When BiAsSe2Te (space group R-3m) is calculated with PET-OMat-S+D3(BJ) (machine-learned potential), the elastic stiffness constant C44 is 25.45 GPa and the Poisson's ratio (Voigt–Reuss–Hill average) is 0.233.
We ran DFT-r2SCAN on Cs4Ag2PAs (space group Amm2) (-1.6% biaxial strain in the (100) plane) and found that its average volume per atom is 35.5 Å³/atom.
When tetragonal Ru₅Ni₄ (space group I4/mmm) is calculated with OFR2, the density of electronic states g(E) within roughly 0.2 eV on either side of the Fermi level is 1.160 states/eV per atom.
When MgGeN2 (space group Cm) is calculated with evGW0@r2SCAN, the computed direct gap Eg,dir is 3.319 eV. In experiments on MgGeN2 (Pna21), the band gap is 4.28 eV (film, optical transmittance).
When Cu6Ge (space group R-3m) is calculated with MACE-MPA-0 (machine-learned potential), the heat of formation is 0.03 eV atom⁻¹.
When ZrTe (space group P-6m2) is calculated with DFT-r2SCAN, the elastic stiffness constant C33 is 200.3 GPa, the elastic stiffness constant C44 is 102.9 GPa, the Poisson's ratio (Voigt–Reuss–Hill average) is 0.252, the polycrystalline longitudinal elastic wave velocity vl is 4.889 km/s, the speed of sound (shear waves, polycrystal) is 2.817 km/s and the Debye temperature from elastic constants is 321.6 K.
We ran DFT (LDA) on trigonal Ca₂Ni₃CuSiGe (space group P3m1) and found that its density of electronic states g(E) within roughly 0.2 eV on either side of the Fermi level is 0.500 states/eV per atom.
When Co3Pt2PdNi2 (space group Pmmm) (+1.2% uniaxial strain along [001]) is calculated with DFT-r2SCAN, the density of electronic states g(E) within roughly 0.2 eV on either side of the Fermi level is 0.799 states/eV per atom, the DOS spin polarization near EF is -63.16 %, the largest local spin magnetic moment μ_spin is 2.149 μ_B, the ΔE vs. the undeformed cell is 0.848 meV/atom and the tension-positive uniaxial stress is 1.922 GPa.
We ran DFT-HSE06 on trigonal HfTaSe₄ (space group P-3m1) and found that its computed band gap Eg is 0.00 eV.
We ran GW (G₀W₀@PBE) on cubic CSe₂ (space group Pa-3) (under 0.5 GPa) and found that its computed band gap Eg is 4.03 eV.
When Mo2VS6 (space group C2/m) is calculated with r2SCAN+rVV10, the heat of formation is -0.92 eV atom⁻¹.
When kawazulite (Bi₂SeTe₂) is calculated with r2SCAN+rVV10, the mass density is 7.579 g/cm³, the average nearest-neighbour interatomic distance is 3.053 Å, the unit-cell edge length a is 4.304 Å, the cell parameter along the c axis is 30.82 Å and the mean Bi-site bond distance (CN = 6) is 3.069 Å. As measured, it has a density of 8.08 g/cm³ (kawazulite, calculated from X-ray cell) and a = 4.28, c = 29.86 Å.
We ran TASK on trigonal ordered Mg₀.₈Cd₀.₂Te (space group P3m1) and found that its computed band gap Eg is 2.91 eV.
When tetragonal Sr₂FeTaO₆ (space group P4/mmm) (under biaxial strain of +2% in the (001) plane) is calculated with vdW-DF-cx (remark: doubtful), the average volume per atom is 12.7 Å³/atom. As measured, unstrained Sr2FeTaO6 (P21/c) has a volume of 12.57 Å³/atom (diffraction).
When orthorhombic ZrPt₆Ag (space group Cmmm) (Cmmm ordering) is calculated with DFT-PBEsol, the density of electronic states g(E) within roughly 0.4 eV on either side of the Fermi level is 0.810 states/eV per atom and the energy per atom referenced to the P4/mmm atomic arrangement is 33.60 meV/atom.
We ran DFT-PBEsol on tetragonal Ni₅Au₂Sb (space group I4/mmm) and found that its minimum optical phonon frequency ω_min at the Γ point (imaginary modes negative) is 89.48 cm⁻¹.
When orthorhombic Lu₃In₅ (space group Cmmm) is calculated with MACE-MPA-0 (machine-learned potential), the B0 is 52 GPa.
When Pb3Zn4Se7 (space group Cm) is calculated with SG4, the me* is 0.75 m0.
When tetragonal Sr₂MnNbO₆ (space group I4/m) is calculated with LAK (remark: doubtful: it includes the strain energy of another functional's geometry), the E − E(Fm-3m) is -21.81 meV/atom.
When La2Zn2SiGe (space group P-6m2) is calculated with PET-OMat-S (machine-learned potential), the minimum optical phonon frequency ω_min at the Γ point (imaginary modes negative) is 60.24 cm⁻¹.
We ran revTPSS on rhombohedral Ga₄NAs₂P (space group R3m) (under 5 GPa) and found that its density of electronic states g(E) within roughly 0.2 eV on either side of the Fermi level is 0.059 states/eV per atom.
When trigonal Ge₂SnS₃ (space group P-3m1) is calculated with DFT-PBEsol, the heat of formation is -0.32 eV atom⁻¹.
When Chevrel-phase Mo₃Te₄ (under biaxial strain of -1.6% in the (11-20) plane) is calculated with r2SCAN0, the ΔE vs. the undeformed cell is 1.953 meV/atom and the average in-plane stress (σxx + σyy)/2 (tensile > 0) is -0.859 GPa.
When monoclinic Pd₂Pt₂Ni₇ (space group C2/m) is calculated with PET-OMat-S (machine-learned potential), the B0 is 197 GPa.